Simulation summary

[MACE-MPA-0 (machine-learned potential)] Ge₇STe₆ [R-3m] (remark: without LO-TO splitting): highest zone-center phonon frequency = 191 cm-1
[r2SCAN+SOC] LaMo₂Sn₂C [P4/mmm]: volume = 19 Å³/atom
[DFT (LDA)] BeZnSn₂As₄ [I-4], with the lattice vectors of BeCdSn₂As₄ (remark: doubtful: the gap is so narrow that the bands may be crossed or inverted): computed smallest direct gap = 0.035 eV
[DFT-PBEsol] HfZr3Ni2Ga6 [R3m]: density of states within about 0.4 eV of the Fermi level = 0.793 states/eV per atom, shear modulus (Hill average) = 79.33 GPa, Young's modulus (Hill average) = 200.6 GPa, highest zone-centre vibration of the computed cell = 299.5 cm⁻¹, energy of mixing from Hf2NiGa3 and Zr2NiGa3 in the R-3m structure = 0.526 meV/atom, Poisson's ratio (Hill average) = 0.264
[DFT-HSE06] Ba₂SrWO₆ [Fm-3m], with the lattice vectors of Ba₂CaWO₆: computed smallest direct gap = 4.471 eV
[rMS-RPBEl] ordered Ge₀.₅Si₀.₅O₂ [Cmmm]: formation energy = -2.0 eV/atom
[DFT-r2SCAN] KBa₂SbO₅ [Immm]: formation energy = -2.3 eV/atom
[DFT-PBEsol] monoclinic AgCNS: volume = 17 Å³/atom; vs measured: volume 18.00 Å³/atom (293 K, diffraction)